First-principles data

CaAuAs (P-6m2) (+2.4% uniaxial strain along [1-100]) was studied in MACE-MPA-0 (machine-learned potential), where its volume per atom equals 23.2 Å3/atom.
SnHgZn2S4 (#121) (-3% biaxial strain parallel to (001)) was studied in DFT-PBEsol, where its volume per atom equals 23.0 Å3/atom.
Within HSE06+D3, orthorhombic CHN (remark: doubtful: two programs disagree under rVV10) is found to have a volume per atom of 13.7 Å3/atom.
MnFe2SiGe (#51) was studied in DFT-PBEsol, where its volume per atom equals 12.3 Å3/atom.
Within SevenNet-l3i5 (machine-learned potential), GdZnGa (#194) is found to have a volume per atom of 21.0 Å3/atom.
CuMo8 (#139) (uniaxial [110] strain of +0.5%) was studied in DFT-r2SCAN, where its volume per atom equals 15.3 Å3/atom.
WMnFeGa (P-43m) was studied in N12, where its volume per atom equals 12.4 Å3/atom.
C15 Laves phase TaV2 was studied in WC, where its volume per atom equals 14.7 Å3/atom. Measurements on it find a volume of 15.29 Å³/atom (diffraction).
Within PET-OMat-S+D3(BJ) (machine-learned potential), In4GaN5 (I-4) (+1.2% biaxial strain in the (001) plane) is found to have a volume per atom of 14.9 Å3/atom.
Within SevenNet-l3i5 (machine-learned potential), Si4Ge3Sn (#25) (+1.5% biaxial strain parallel to (010)) is found to have a volume per atom of 23.6 Å3/atom.
TlAsP2S6 (#4) was studied in DFT-HSE06, where its volume per atom equals 27.2 Å3/atom.
Within GAM, Sc2MnCdC (P4/mmm) is found to have a volume per atom of 17.4 Å3/atom.
Mg3Y3PtAgAl (#174) was studied in r2SCAN-L, where its volume per atom equals 22.6 Å3/atom.
orthorhombic aluminum tungstate was studied in DFT-r2SCAN, where its volume per atom equals 15.4 Å3/atom.
carbon dioxide (#62) was studied in HSE06+D3 (remark: doubtful: two programs disagree under rVV10), where its volume per atom equals 15.3 Å3/atom. As measured, CO2 (Pa-3) has a volume of 14.82 Å³/atom (150 K, diffraction).
Within DFT-r2SCAN, InAl3PBi3 (Pmm2) is found to have a volume per atom of 30.0 Å3/atom.
RaVF6 (R-3m) was studied in DFT-PBEsol, where its volume per atom equals 14.6 Å3/atom.
La2RhIn4Ge2 (#139) was studied in MACE-MPA-0 (machine-learned potential), where its volume per atom equals 24.9 Å3/atom.
Within DFT-r2SCAN, NiCuAl2 (#123) (-1% biaxial strain parallel to (001)) is found to have a volume per atom of 12.2 Å3/atom.
Li2Pt2Ga (Immm) was studied in PET-MAD-S 1.6 (machine-learned potential), where its volume per atom equals 16.0 Å3/atom.
Within MS-B86bl, strontium plumbate (#167) is found to have a volume per atom of 15.5 Å3/atom. Experimentally, SrPbO3 (Pnma) has a volume of 14.54 Å³/atom (diffraction).
ScCu2Zn (#123) (P4/mmm configuration, 67% heteroatomic pairs) was studied in DFT-PBEsol, where its volume per atom equals 14.7 Å3/atom.
Within DFT-PBEsol, lead(II) sulfide (#221) (at a pressure of 6 GPa) is found to have a volume per atom of 21.2 Å3/atom. Experiment gives PbS (Fm-3m) at ambient pressure a volume of 26.15 Å³/atom (diffraction).
Mo4Co3Ni3 (P3m1) was studied in DFT-PBEsol, where its volume per atom equals 12.6 Å3/atom.
Within SevenNet-0 (machine-learned potential), Co5Ni3Pd2 (Amm2) is found to have a volume per atom of 11.9 Å3/atom.
Pt2SnGeSe2 (#4) (-3% biaxial strain parallel to (001)) was studied in DFT-HSE06, where its volume per atom equals 18.7 Å3/atom.
In7P2As3Sb2 (#160) was studied in DFT-PBEsol, where its volume per atom equals 29.2 Å3/atom.
Cd3S2Te (Cc) was studied in DFT-HSE06, where its volume per atom equals 28.5 Å3/atom.
CaV2O4 (#63) was studied in DFT-HSE06 (remark: not the ground state; doubtful), where its volume per atom equals 10.0 Å3/atom. Experiment gives CaV2O4 (Pnma) a volume of 10.54 Å³/atom (diffraction).
Within DFT-PBEsol, Ge7C (#215) (-1.6% biaxial strain parallel to (111)) is found to have a volume per atom of 19.3 Å3/atom.
Within DFT-r2SCAN, In3Sc2P5 (#166) is found to have a volume per atom of 20.1 Å3/atom.
Within PBEsol+D3(BJ), NaBrF6 (#166) is found to have a volume per atom of 14.8 Å3/atom.